Computed values

With vdW-DF-cx, we obtain for orthorhombic PbB2O4 (space group No. 66) a calculated VBM–CBM gap of 2.48 eV.

Calculations on orthorhombic AlWTiHf2N5 (space group No. 44) (in the CrWTiHf2N5 lattice) with DFT (PBEsol) yield a calculated VBM–CBM gap of 0.00 eV.

With PBEsol+DMFT, we obtain for tetragonal Mn2Zr2CSn2 (space group No. 139) (in the Mn2Zr2CGe2 lattice) a calculated VBM–CBM gap of 0.00 eV.

Calculations on rhombohedral Mg3Hg4Se7 (space group No. 160) with HSE12 yield a calculated VBM–CBM gap of 0.77 eV.

With rMGGAC, we obtain for orthorhombic Cs3NaS4 (space group No. 71) a calculated VBM–CBM gap of 1.98 eV.

Calculations on tetragonal ZrNi2Si2 (space group No. 139) (+2% biaxial strain parallel to (100)) with DFT-LDA yield a calculated VBM–CBM gap of 0.00 eV.

With N12, we obtain for rhombohedral Hf5Si2N3 (space group No. 166) a calculated VBM–CBM gap of 0.00 eV.

Calculations on TiHf2VO8 (space group C222) with HSE06 hybrid DFT (remark: doubtful) yield a calculated VBM–CBM gap of 1.86 eV.

Calculations on trigonal V2S3Se (space group No. 156) (in the Cr2S3Se lattice) with rev-vdW-DF2 yield a calculated VBM–CBM gap of 0.00 eV.

Calculations on monoclinic C2H12F6N6Ti (space group No. 12) (+1.2% biaxial strain parallel to (001)) with HSE06+D3 yield a calculated VBM–CBM gap of 4.58 eV.

Calculations on tetragonal WSiO4 (space group No. 109) (I41md ordering) with HSE12s yield a calculated VBM–CBM gap of 2.09 eV.

Calculations on trigonal InAl5As3P3 (space group No. 156) with HSE06 hybrid DFT yield a calculated VBM–CBM gap of 1.31 eV.

Calculations on Sc2Pd3Ag (space group P4mm) (+2% biaxial strain in the (001) plane) with r2SCAN meta-GGA yield a calculated VBM–CBM gap of 0.00 eV.

With HSE06 hybrid DFT, we obtain for hexagonal LiBaBi (space group No. 194) a calculated VBM–CBM gap of 0.99 eV.

With r2SCAN meta-GGA, we obtain for Cr3Au5 (space group Cmmm) (remark: not the ground state) a calculated VBM–CBM gap of 0.00 eV.

Calculations on VGe2 (space group P6222) (+3.6% biaxial strain in the (11-20) plane, other dimensions held) with r2SCAN meta-GGA yield a calculated VBM–CBM gap of 0.00 eV.

With OFR2, we obtain for orthorhombic FeRuN4 (space group No. 18) a calculated VBM–CBM gap of 0.00 eV.

With HSE06 hybrid DFT, we obtain for AgPtCuAl5 (space group P4mm) (+1.5% uniaxial strain along [001], other dimensions held) a calculated VBM–CBM gap of 0.00 eV.

Calculations on trigonal Nb2MoSe2Te4 (space group No. 156) with r²SCAN-L yield a calculated VBM–CBM gap of 0.00 eV.

With HSE06 hybrid DFT, we obtain for Hf2Zr2CrN5 (space group Immm) (spins alternating (110) planes) a calculated VBM–CBM gap of 0.00 eV.

Calculations on rhombohedral NaAlS2 (space group No. 166) with DD-r²SCANH+SOC yield a calculated VBM–CBM gap of 2.63 eV.

With r2SCAN meta-GGA, we obtain for orthorhombic CsKMoOF5 (space group No. 44) (-2% biaxial strain parallel to (010)) a calculated VBM–CBM gap of 1.70 eV.

Calculations on Ti3Pt4Bi4 (space group I-42m) (-1% biaxial strain in the (100) plane) with HSE06 hybrid DFT yield a calculated VBM–CBM gap of 0.84 eV.

With HISS, we obtain for monoclinic C26H12F2N2O4 (space group No. 14) a calculated VBM–CBM gap of 2.74 eV.

With HISS, we obtain for fcc Ar (space group No. 225) a calculated VBM–CBM gap of 11.06 eV. When it is measured, the band gap is 14.2 eV (exciton series limit in absorption and reflection).

Calculations on orthorhombic Ti3InO (space group No. 63) (at a pressure of 6 GPa) with PBEsol+DMFT yield a calculated VBM–CBM gap of 0.00 eV.

Calculations on Co4Zn3Sn (space group I4/mmm) (on the lattice of Rh4Zn3Sn) with HSE06 hybrid DFT yield a calculated VBM–CBM gap of 0.00 eV.

Calculations on Mn2GeCl6 (space group C2/m) (spins parallel) with optB86b-vdW+U yield a calculated VBM–CBM gap of 3.29 eV.

With DFT (PBEsol), we obtain for TaV2Ni6Hg3 (space group Cmmm) (on the lattice of TaV2Ni6Zn3) a calculated VBM–CBM gap of 0.00 eV.

Calculations on orthorhombic Cd3STe2 (space group No. 44) (-2% biaxial strain parallel to (001)) with WC yield a calculated VBM–CBM gap of 0.53 eV.

With B3LYP, we obtain for tetragonal Cd4S2SeTe (space group No. 121) a calculated VBM–CBM gap of 1.81 eV.

With r²SCAN-L, we obtain for rocksalt CdO (-1% biaxial strain parallel to (110)) a calculated VBM–CBM gap of 0.00 eV. In the lab, unstrained CdO (Fm-3m) shows an optical gap of 2.1 eV (mostly optical gaps, may exceed electronic gap).